With DFT (r2SCAN), we obtain for Lu4As2Te3 in Immm a volume of 28.2 Å³/atom.
Calculations on Ca3Mn2CoSi3 in C2/m with DFT (r2SCAN) yield a volume of 20.0 Å³/atom.
With DFT (r2SCAN), we obtain for Mg3SbN in P63/mmc a volume of 17.8 Å³/atom.
With DFT (r2SCAN), we obtain for RbK2Cu3P2 in R-3m a volume of 23.7 Å³/atom.
With hybrid DFT (HSE06), we obtain for Li2WO4 (lithium tungstate) in P2/c a volume of 10.5 Å³/atom. Measurements on Li2WO4 (C2/c) find a volume of 10.36 Å³/atom (diffraction).
Calculations on (C2H3NCl2)(C3N3Cl3)(Cl2) in P1 with r2SCAN+D4 yield a volume of 18.1 Å³/atom.
With r2SCAN+rVV10, we obtain for MnCoB4 in Pmn21 a volume of 7.2 Å³/atom.
With DFT (r2SCAN), we obtain for BeSbF5 in P21 a volume of 16.0 Å³/atom.
With DFT-PBE, we obtain for Ca4TiN4 in P-1 a volume of 15.9 Å³/atom. Measurements on Ca4TiN4 (P-1) find a volume of 15.77 Å³/atom (diffraction).
Calculations on Cs2TaTe3 in Imm2 with DFT-PBE yield a volume of 41.4 Å³/atom.
Calculations on TiCl3 (titanium trichloride) in Pnma with DFT-PBE yield a volume of 27.7 Å³/atom. Measurements on TiCl3 (R-3) find a volume of 24.04 Å³/atom (diffraction).
Calculations on CaCN2 (calcium cyanamide) in R-3m with DFT (r2SCAN) yield a volume of 14.5 Å³/atom. As measured, CaCN2 (R-3m) has a volume of 14.54 Å³/atom (diffraction).
Calculations on KLi2LaAs2 in P-3m1 with DFT (r2SCAN) yield a volume of 24.8 Å³/atom.
Calculations on MnGeO4 in I41md with r2SCAN+U yield a volume of 9.3 Å³/atom.
Calculations on Sr2ZnO2I2 in Cmce with r2SCAN+rVV10 yield a volume of 23.4 Å³/atom.
Calculations on LaTeI in P21/c with r2SCAN+rVV10 yield a volume of 39.1 Å³/atom.
With DFT (r2SCAN), we obtain for KScPtSn in F-43m a volume of 20.6 Å³/atom.
With DFT (r2SCAN), we obtain for K2Ba2W3O12 in P1 a volume of 20.6 Å³/atom.
With DFT (r2SCAN), we obtain for Mn2Co2B in Ibam a volume of 10.7 Å³/atom.
With r2SCAN+rVV10, we obtain for alpha-tin monoxide in P4/nmm a volume of 17.2 Å³/atom. When SnO (P4/nmm) is measured, the volume is 17.48 Å³/atom (diffraction).
With DFT-PBE, we obtain for SrRu2P2 in I4/mmm a volume of 18.6 Å³/atom.
Calculations on NaOH in I4/m with DFT-PBE yield a volume of 14.7 Å³/atom. In experiments on NaOH (P21/m), the volume is 10.98 Å³/atom (diffraction).
Calculations on manganese metagermanate ilmenite with DFT (r2SCAN) yield a volume of 10.4 Å³/atom. In experiments on MnGeO3 (Pbca), the volume is 12.20 Å³/atom (diffraction).
Calculations on CoTaO4 in P2/c with r2SCAN+U yield a volume of 10.0 Å³/atom.
With r2SCAN+U, we obtain for Tl2MoBr6 in C2/m a volume of 31.9 Å³/atom.
With r2SCAN+U, we obtain for FeCl3 in Imm2 a volume of 28.6 Å³/atom. When FeCl3 (R-3) is measured, the volume is 23.04 Å³/atom (diffraction).
With DFT-PBE, we obtain for EuNi4B4 in P42/n a volume of 10.8 Å³/atom.
Calculations on Ca2MgP2 in Cmc21 with hybrid DFT (HSE06) yield a volume of 23.6 Å³/atom.
With r2SCAN+rVV10, we obtain for UZrO4Cl2 in Pm (no spin) a volume of 17.7 Å³/atom.
Calculations on Fe2Mo3O12 (ferric molybdate) in Imm2 with r2SCAN+U yield a volume of 15.3 Å³/atom.
Calculations on LiBeBrCl2 in Cmc21 with DFT-PBE yield a volume of 24.0 Å³/atom.
With r2SCAN+U, we obtain for PbFeO2 in Imma a volume of 15.4 Å³/atom.